When a sheet of IrO2 is calculated with DFT-r2SCAN, the WF is 6.7 eV.
When HfTi2CN2 (I4/mmm, No. 139) ([001] axis strained by -4.5%, remaining dimensions unchanged) is calculated with DFT-r2SCAN, the electronic density of states near the Fermi level (within about 0.2 eV) is 0.329 states/eV per atom, the E_strain is 49.08 meV/atom and the σ (uniaxial, tension positive) is -36.39 GPa.
We ran DFT-PBE on 3C-SiC (F-43m) (+1.5% uniaxial strain along [110]) and found that its E_strain is 3.203 meV/atom and its σ (uniaxial, tension positive) is 6.511 GPa.
When double perovskite TaYBa2O6 (Fm-3m, No. 225) is calculated with PET-OMAD-S (machine-learned potential), the longitudinal sound speed in the polycrystalline material is 5.901 km s⁻¹, the shear sound speed (polycrystalline) is 3.334 km s⁻¹ and the Debye temperature from elastic constants is 448.4 K.
We ran DFT (LDA) on TiHfZrSr3O9 (Amm2, No. 38) (-1.5% equibiaxial strain in (100)) and found that its effective mass of electrons is 0.61 mₑ.
Measurements on unstrained TaLiO3 (R3c) find a volume of 10.57 Å³/atom (293 K, diffraction). We ran SevenNet-l3i5+D3(BJ) (machine-learned potential) on LiNbO3-type TaLiO3 (-1.2% equibiaxial strain in (0001)) and found that its cell volume per atom is 10 Å3/atom.
When HfSiO4 (P6_3mc, No. 186) is calculated with r2SCAN+rVV10, the effective mass of electrons is 0.64 mₑ.
When Ge2CO2 (I-4m2) (-2.4% biaxial strain in the (001) plane) is calculated with PBE+D2, the computed smallest direct gap is 1.602 eV.